{"compound": "ordered In0.25Ga0.75S", "system": "sheet", "method": "HSE06@PBE", "remark": "doubtful", "ionization potential [eV]": 6.88}
{"compound": "In2Hf2O7", "space_group": "No. 12", "system": "(010) surface, thickness t = 13.5 Å", "method": "HSE06@PBE", "ionization potential [eV]": 8.25}
{"compound": "Bi2Te3", "system": "sheet", "method": "SCAN", "ionization potential [eV]": 5.54}
{"compound": "AgCoO2", "space_group": "No. 166", "system": "(11-20) surface, thickness t = 8.5 Å", "method": "r²SCAN", "ionization potential [eV]": 4.77}
{"compound": "Janus SnSSe", "system": "sheet, thickness of 4 layers", "method": "LDA", "remark": "doubtful", "ionization potential [eV]": 5.91}
{"compound": "BiSeI", "space_group": "No. 62", "system": "(010) surface, thickness t = 4.2 Å", "method": "GGA-PBEsol", "ionization potential [eV]": 6.06, "measured": "BiSeI (Pnma): ionisation energy = 6.3 eV (approximate, BiOI contamination on sample surface)"}
{"compound": "w-BN", "system": "(10-10) surface, thickness t = 4.4 Å", "method": "GGA-PBE", "ionization potential [eV]": 5.68}
{"compound": "ordered Sc0.5Al0.5N", "space_group": "No. 156", "system": "(11-20) surface, thickness t = 8.3 Å", "method": "LDA", "ionization potential [eV]": 4.56}
{"compound": "rock-salt NaF", "space_group": "Fm-3m", "system": "(001) surface, 6.8 Å film", "method": "r2SCAN+D3(BJ)", "ionization potential [eV]": 7.19}
{"compound": "wurtzite SnC", "space_group": "No. 186", "system": "(10-10) surface, 15.4 Å film with H-terminated surfaces", "method": "HSE", "ionization potential [eV]": 4.92}
{"compound": "Pb3SSeTe", "space_group": "No. 156", "system": "(11-20) surface, thickness t = 4.4 Å", "method": "GGA-PBEsol", "ionization potential [eV]": 4.90}
{"compound": "Sb2Se3", "space_group": "Pnma", "system": "sheet, 2 layers", "method": "LDA", "ionization potential [eV]": 5.03, "measured": "Sb2Se3 (orthorhombic, Pbnm setting, Pnma): ionisation energy = 5.13 eV ((100) face, XPS valence band edge and secondary electron cut-off)"}
{"compound": "ordered Ga0.5Al0.5N", "space_group": "No. 31", "system": "(100) surface, thickness t = 4.7 Å", "method": "GGA-PBEsol", "ionization potential [eV]": 5.53}
{"compound": "ordered W0.5Mo0.5Se1.5Te0.5", "space_group": "No. 12", "system": "sheet, thickness 1 layer", "method": "r²SCAN", "remark": "doubtful", "ionization potential [eV]": 5.50}
{"compound": "ordered In0.25Ga0.75Se", "system": "sheet", "method": "r²SCAN", "remark": "doubtful", "ionization potential [eV]": 6.03}
{"compound": "1T-HfSe2", "space_group": "No. 164", "system": "sheet, thickness of 3 layers", "method": "PBE+D3(BJ)", "ionization potential [eV]": 5.43}
{"compound": "2H-ZnSe", "system": "(10-10) surface, thickness t = 13.8 Å", "method": "LDA", "ionization potential [eV]": 5.84, "measured": "ZnSe (phase not stated): ionisation energy = 6.82 eV (photothreshold)"}
{"compound": "Ga3PAsSb", "space_group": "No. 156", "system": "(11-20) surface, thickness t = 4.1 Å", "method": "GGA-PBE", "ionization potential [eV]": 5.07}
{"compound": "GaAl2PAs2", "space_group": "P3m1", "system": "(11-20) surface, 4.0 Å film", "method": "PBE0@PBE", "ionization potential [eV]": 6.38}
{"compound": "SnPbSeTe", "space_group": "No. 129", "system": "(100) surface, thickness t = 8.8 Å", "method": "LAK", "ionization potential [eV]": 4.41}
{"compound": "ordered Hf0.5Zr0.5O2", "space_group": "No. 88", "system": "(110) surface, thickness t = 3.5 Å", "method": "HSE06@PBE", "ionization potential [eV]": 7.14}
{"compound": "ZrSiC2", "space_group": "P63mc", "system": "(10-10) surface, 8.6 Å film", "method": "GGA-PBE", "ionization potential [eV]": 2.80}
{"compound": "CsCl", "system": "(110) film, about 8 Å thick, with Ag for the outermost Cs", "method": "GGA-PBE", "ionization potential [eV]": 6.92}
{"compound": "GeBiInSe4", "system": "sheet", "method": "optB88-vdW", "ionization potential [eV]": 5.93}
{"compound": "ScGaO3", "space_group": "Pnma", "system": "(100) surface, 10.8 Å film", "method": "GGA-PBE", "ionization potential [eV]": 6.32}
{"compound": "In2NAs", "space_group": "No. 160", "system": "(11-20) surface, thickness t = 3.9 Å", "method": "r²SCAN", "ionization potential [eV]": 5.45}
{"compound": "1T-HfS2", "space_group": "P-3m1", "system": "sheet, 3 layers", "method": "HSE06@PBE", "ionization potential [eV]": 6.86}
{"compound": "zinc-blende CdSe", "space_group": "F-43m", "system": "(110) surface, 12.9 Å film", "method": "GGA-PBEsol", "ionization potential [eV]": 5.69, "measured": "CdSe (phase not stated): ionisation energy = 6.62 eV (single crystal, (110) face, 1x1 surface)"}
{"compound": "ordered Sn0.25Si0.75", "space_group": "No. 160", "system": "(11-20) surface, 6.1 Å film with H-terminated surfaces", "method": "HSEsol", "ionization potential [eV]": 5.22}
{"compound": "ordered Mg0.8Zn0.2O", "space_group": "No. 71", "system": "(010) surface, thickness t = 8.4 Å", "method": "GGA-PBEsol", "ionization potential [eV]": 4.98}
{"compound": "delta-GaSe", "space_group": "P63mc", "system": "sheet, 4 layers", "method": "revPBE+D3(BJ)", "ionization potential [eV]": 5.11, "measured": "GaSe (phase not stated): ionisation energy = 5.4 eV"}
{"compound": "Ga3PAs2", "space_group": "No. 44", "system": "(100) surface, thickness t = 7.9 Å", "method": "GGA-PBEsol", "ionization potential [eV]": 5.09}